DFT results

- potassium ferrate(V) in Pnma, no. 62: r2SCAN+U formation enthalpy -1.53 eV per atom
- NaO$_{6}$Sr$_{2}$Te in P2$_{1}$/c, no. 14: r2SCAN meta-GGA formation enthalpy -2.12 eV per atom
- potassium hexafluoropalladate(IV) in P$\bar{3}$m1, no. 164: r2SCAN meta-GGA formation enthalpy -2.33 eV per atom; vs lab value: formation enthalpy = -2040 kJ/mol, or -2.349 eV per atom (at 298 K, by solution calorimetry)
- Co$_{2}$Ir$_{2}$Ni$_{5}$ in P$\bar{1}$, no. 2: r2SCAN meta-GGA formation enthalpy 0.02 eV per atom
- Fe$_{3}$Si$_{5}$U$_{2}$ in Ibam, no. 72: r2SCAN meta-GGA formation enthalpy -0.43 eV per atom
- Cl$_{12}$In$_{5}$Np$_{2}$ in C2/m, no. 12: r2SCAN+U formation enthalpy -1.59 eV per atom
- La$_{11}$Ni$_{4}$Zn$_{9}$ in Cmmm, no. 65: r2SCAN meta-GGA formation enthalpy -0.33 eV per atom
- Br$_{4}$NaZr in P2/m, no. 10: r2SCAN+rVV10 formation enthalpy -1.60 eV per atom
- B$_{5}$Ir$_{3}$W$_{2}$ in Imm2, no. 44: r2SCAN meta-GGA formation enthalpy -0.38 eV per atom
- CaGa$_{4}$Pt$_{3}$ in P4/mmm, no. 123: r2SCAN meta-GGA formation enthalpy -0.79 eV per atom
- As$_{2}$H$_{2}$KO$_{8}$Sc in C2/c, no. 15: r2SCAN meta-GGA formation enthalpy -1.91 eV per atom
- Au$_{3}$GaIn$_{2}$ in C2/c, no. 15: r2SCAN meta-GGA formation enthalpy -0.20 eV per atom